{"formula": "intermetallic BaAl2Cd2", "sg": "I4/mmm", "xc": "DFT-HSE06", "calculated energy band gap [eV]": 0.00}
{"formula": "magnesium cadmium zinc oxide MgCd2Zn5O8", "sg": "P3m1", "xc": "DFT-HSE06", "calculated energy band gap [eV]": 1.83}
{"formula": "NbW", "sg": "Cmmm", "case": "at 2.5 GPa", "xc": "DFT-HSE06", "calculated energy band gap [eV]": 0.00}
{"formula": "Mg5S4Se", "sg": "R3m", "xc": "TPSS", "calculated energy band gap [eV]": 2.97}
{"formula": "lithium indium phosphide LiInP", "sg": "P-3m1", "xc": "B1WC", "calculated energy band gap [eV]": 1.07}
{"formula": "LiO2Cl", "sg": "Cmcm", "case": "at a pressure of 1 GPa", "xc": "HSE06+D3", "calculated energy band gap [eV]": 4.63}
{"formula": "intermetallic Cu3HgAl8", "sg": "Pm-3m", "xc": "DFT-HSE06", "calculated energy band gap [eV]": 0.00}
{"formula": "Mg3ZnO4", "sg": "Pm-3m", "case": "-1.5% uniaxial strain along [111]", "xc": "QSGW", "calculated energy band gap [eV]": 6.29}
{"formula": "intermetallic ZrAgNi4", "sg": "F-43m", "xc": "DFT-PBEsol", "calculated energy band gap [eV]": 0.00}
{"formula": "indium aluminum antimonide InAlSb2", "sg": "R3m", "xc": "DD-RSH-CAM", "calculated energy band gap [eV]": 0.80}
{"formula": "CsKBe2Br6", "sg": "Cm", "case": "+0.75% biaxial strain in the (100) plane", "xc": "DFT-HSE06", "calculated energy band gap [eV]": 5.58}
{"formula": "YScSi", "sg": "P4/nmm", "xc": "DFT-HSE06", "calculated energy band gap [eV]": 0.00}
{"formula": "barium radium lead fluoride BaRa2PbF8", "sg": "P4/mmm", "xc": "TASK", "calculated energy band gap [eV]": 7.58}
{"formula": "CaNiSi", "sg": "P4/nmm", "xc": "DFT (LDA)", "calculated energy band gap [eV]": 0.00}
{"formula": "HfGeO4", "sg": "Cmmm", "case": "+3% biaxial strain in the (001) plane, other dimensions held", "xc": "DD-r2SCANH", "calculated energy band gap [eV]": 3.86}
{"formula": "In2Ga3AsBi4", "sg": "R3m", "xc": "AM05", "calculated energy band gap [eV]": 0.00}
{"formula": "intermetallic YInGa", "sg": "P3m1", "xc": "DFT-HSE06", "remark": "doubtful: it relaxed to a cell whose proportions differ from the given one's by over 8%", "calculated energy band gap [eV]": 0.00}
{"formula": "cadmoselite (CdSe)", "xc": "DFT (LDA)", "calculated energy band gap [eV]": 0.33, "expt.": "band gap = 1.7 eV (bulk)"}
{"formula": "intermetallic Ta3VNb2Ru2", "sg": "Fmmm", "xc": "DFT-HSE06", "calculated energy band gap [eV]": 0.00}
{"formula": "Mg2STe", "sg": "R3m", "xc": "DFT-HSE06", "calculated energy band gap [eV]": 2.32}
{"formula": "intermetallic Ti5Fe", "sg": "P4/mmm", "xc": "DFT-r2SCAN", "calculated energy band gap [eV]": 0.00}
{"formula": "AgCuZnGeS4", "sg": "I-4", "xc": "DFT (LDA)", "calculated energy band gap [eV]": 0.31}
{"formula": "C54 TiSi2", "sg": "Fddd", "xc": "TASK", "calculated energy band gap [eV]": 0.00, "expt.": "band gap = 0 eV (face-centred orthorhombic, a metal, no gap)"}
{"formula": "niobium tungsten titanium carbide NbWTiC3", "sg": "P3m1", "case": "using the NbWSiC3 cell parameters", "xc": "WC", "calculated energy band gap [eV]": 0.00}
{"formula": "Zn4SeS3", "sg": "P-43m", "xc": "B1WC", "calculated energy band gap [eV]": 2.85}
{"formula": "LuNi2Si2", "sg": "I4/mmm", "xc": "HSE03+SOC", "calculated energy band gap [eV]": 0.00}
{"formula": "lead titanium oxide PbTiO3", "sg": "R3c", "xc": "PBEsol0", "calculated energy band gap [eV]": 4.08}
{"formula": "intermetallic SrCaAuAl", "sg": "Amm2", "xc": "HSE12", "calculated energy band gap [eV]": 0.00}
{"formula": "intermetallic BaIn2", "sg": "Fd-3m", "xc": "HISS", "calculated energy band gap [eV]": 0.00}
{"formula": "potassium platinum arsenide K2PtAs2", "sg": "Cmcm", "case": "using the K2PtP2 cell parameters", "xc": "B1WC", "calculated energy band gap [eV]": 1.24}
{"formula": "Li5Se", "sg": "P-62m", "case": "on the lattice of Ag5Se", "xc": "DFT-HSE06", "calculated energy band gap [eV]": 0.00}
{"formula": "silver gallium oxide AgGaO2", "sg": "C2/m", "xc": "DFT (LDA)", "calculated energy band gap [eV]": 0.69, "expt.": "AgGaO2 (R-3m): optical gap = 2.38 eV (optical onset)"}